| crystal | symmetry | case | observed | theory | volume per atom [Å³/atom] |
|---|---|---|---|---|---|
| Cu3Sb0.75Fe0.25S4 | I-42m | random mixed crystal | - | DFT (r2SCAN) | 18.9 |
| Zn3YN3 | P63/mmc | - | - | DFT (r2SCAN) | 12.3 |
| NbSiAs | P4/nmm | - | volume = 16.04 Å³/atom (diffraction) | DFT (r2SCAN) | 16.2 |
| Sr0.25Ba0.75WO4 | I41/a | random alloy | - | DFT (r2SCAN) | 16.3 |
| Ca0.25Ba0.75MoO4 | I41/a | random mixed crystal | - | DFT (r2SCAN) | 15.8 |
| GdMn0.5Ti0.5O3 | Pnma | random mixed crystal | - | r2SCAN+U | 12.1 |
| La0.5Fe0.5Pd3 | Pm-3m | random mixed crystal | - | DFT (r2SCAN) | 16.5 |
| BaCr0.5Co0.5P2O7 | P-1 | random alloy | - | r2SCAN+U | 13.2 |
| Sc0.9Y0.1VO4 | I41/a | random mixed crystal | - | DFT (r2SCAN) | 10.6 |
| MgNi2O4 | I41/a | - | - | r2SCAN+U | 9.9 |
| SrSbF5 | Pbcm | - | volume = 15.55 Å³/atom (diffraction) | DFT (r2SCAN) | 15.5 |
| ScGdO3 | Ia-3 | random mixed crystal | - | DFT (r2SCAN) | 13.7 |
| LaGa0.375Cu0.625O3 | R-3c | random mixed crystal | - | DFT (r2SCAN) | 11.7 |
| Fe4ScP2 | P42/mnm | - | - | DFT (r2SCAN) | 13.1 |
| BaAl2Ge0.5Si1.5 | I4/mmm | random mixed crystal | - | DFT (r2SCAN) | 23.3 |
| rhombohedral antimony telluride | - | - | volume = 31.24 Å³/atom (diffraction) | r2SCAN+rVV10 | 32.8 |